First-principles data

| Compound | Symmetry | Case | measured | Theory | Remark | Formation energy [eV per atom] |
|---|---|---|---|---|---|---|
| BiFS | P3m1 | - | - | DFT (LDA) | - | -1.37 |
| BaBi3 | Pm-3m | - | - | DFT-r2SCAN | - | -0.51 |
| ordered Zr₀.₇₅Ti₀.₂₅Se | Fdd2 | - | - | PET-MAD-S 1.6 (machine-learned potential) | - | -1.38 |
| Cu2STe | I-42d | - | - | DFT-PBEsol | - | -0.11 |
| AlAs₄S₁₆Sc₃ | I-4 | - | - | DFT (LDA) | - | -0.67 |
| Ru2ZnO6 | P42/mnm | - | - | TM | doubtful: it includes the strain energy of another functional's geometry | -1.05 |
| Rh₃Ta₂ | Fdd2 | - | - | PET-OMat-S (machine-learned potential) | - | -0.47 |
| HfZrWTiTe8 | C2 | - | - | DFT (LDA) | doubtful: it includes the strain energy of another functional's geometry | -0.55 |
| Ag₃Gd₃Ge₂Si | P-6 | - | - | DFT-HSE06 | doubtful: it includes the strain energy of another functional's geometry | -0.64 |
| Ag₂AuBa₄ | C2/m | - | - | DFT-PBEsol | - | -0.33 |
| Ge2Si5C | Cm | - | - | DFT-HSE06 | doubtful: it includes the strain energy of another functional's geometry | 0.30 |
| NiAl12 | Im-3 | - | - | MACE-MPA-0 (machine-learned potential) | - | -0.06 |
| AsIn₅NP₃ | Cm | - | - | r2SCAN+D3(BJ) | - | -0.24 |
| Cu₂Nb₃Sb₆Ta | Fmm2 | - | - | DFT-r2SCAN | - | -0.18 |
| In5Ga2P6As | Cm | - | - | DFT (LDA) | doubtful: it includes the strain energy of another functional's geometry | -0.25 |
| S₆TiZr₂ | C2/m | sheet, number of layers: 1 | - | DFT-r2SCAN | doubtful: it includes the strain energy of another functional's geometry | -1.67 |
| Ca4Cu3AgTe4F4 | I-42m | - | - | PBEsol+D3 | doubtful: it includes the strain energy of another functional's geometry | -1.93 |
| Cu₃S₄Sb | P-43m | - | Cu3S4Sb (I-42m): formation enthalpy -248 kJ/mol (powder, 298 K, EMF) | PET-OMAD-S (machine-learned potential) | - | -0.26 |
| S₂SeTe₃Ti₃ | R3 | - | - | rev-vdW-DF2 | - | -1.06 |
| CuGeLa₃S₇ | P6₃ | - | - | DFT-r2SCAN | - | -1.83 |
| Y6AsBi5 | C2/m | - | - | DFT-PBEsol | - | -1.06 |
| Ge₄Ni₄Ti₃Zr | P-43m | - | - | RPA@r2SCAN | - | -0.70 |
| HfTi2Si2 | P4/mbm | - | - | PET-OMat-S (machine-learned potential) | - | -0.75 |
| Au₂BaS₄Sn | I222 | - | - | DFT-r2SCAN | - | -0.90 |
| F₆InMoZn | P312 | - | - | DFT-r2SCAN | - | -2.38 |
| Cu₂SeSiTe₂ | Cmc2₁ | - | - | SCAN | doubtful: it includes the strain energy of another functional's geometry | -0.13 |
| Ca₃Cd₄P₆Sr | Cm | - | - | PBEsol+D3(BJ) | doubtful: it includes the strain energy of another functional's geometry | -0.75 |
| AuMg₃Pd₂Y₃ | P-62m | - | - | DFT-r2SCAN | - | -0.71 |
| V8Mo4Cr | C2/m | - | - | SevenNet-l3i5 (machine-learned potential) | - | -0.08 |
| Ge₂HfTa₂Ti | I4mm | - | - | r2SCAN+SOC | doubtful: it includes the strain energy of another functional's geometry | -0.56 |
| Hf₂SSe₄Te₃Zr₂ | Cm | - | - | r2SCAN+D3(BJ) | - | -1.40 |
| In₆LaY₂ | P6/mmm | - | - | DFT (LDA) | doubtful: it includes the strain energy of another functional's geometry | -0.52 |